Benchmark for claudetite As2O3

### Band gap
| source | value | notes |
|---|---|---|
| DFT-r2SCAN | 3.91 eV | calculated |
| DFT-HSE06 | 4.70 eV | calculated |
| measured | 4.0 eV | monoclinic |

### Density
| source | value | notes |
|---|---|---|
| DFT-r2SCAN | 3.83 g/cm³ | calculated |
| measured | 4020 kg/m³, or 4.02 g/cm³ | monoclinic (claudetite II) |

### Volume
| source | value | notes |
|---|---|---|
| DFT-r2SCAN | 17.14 Å³/atom | calculated |
| the learned potential PET-MAD, at its own relaxed structure and not DFT's | 17.81 Å³/atom | calculated |
| measured | 15.41 Å³/atom | diffraction |
| measured | 16.34 Å³/atom | 298 K, diffraction |
| measured | 16.25 Å³/atom | 100 K, diffraction |
| measured | 15.30 Å³/atom | diffraction |

### Cohesive energy
| source | value | notes |
|---|---|---|
| DFT-r2SCAN | 4.12 eV/atom | calculated |
| measured | 4.1007 eV per atom | claudetite, 0 K |

### Formation energy
| source | value | notes |
|---|---|---|
| DFT-r2SCAN | -1.264 eV/atom | calculated |
| the learned potential PET-MAD, at its own relaxed structure and not DFT's | -1.245 eV/atom | calculated |
| measured | -654.8 kJ/mol, or -1.357 eV/atom | formation enthalpy, monoclinic (claudetite), 298 K |
| measured | -640.2 kJ/mol, or -1.327 eV/atom | formation enthalpy, monoclinic, 298 K |
| measured | -313 kcal/mol for As4O6, or -1.36 eV/atom | formation enthalpy, monoclinic, 298 K |
| measured | -156.2 kcal/mol, or -1.355 eV/atom | formation enthalpy, claudetite, single crystal, 298 K |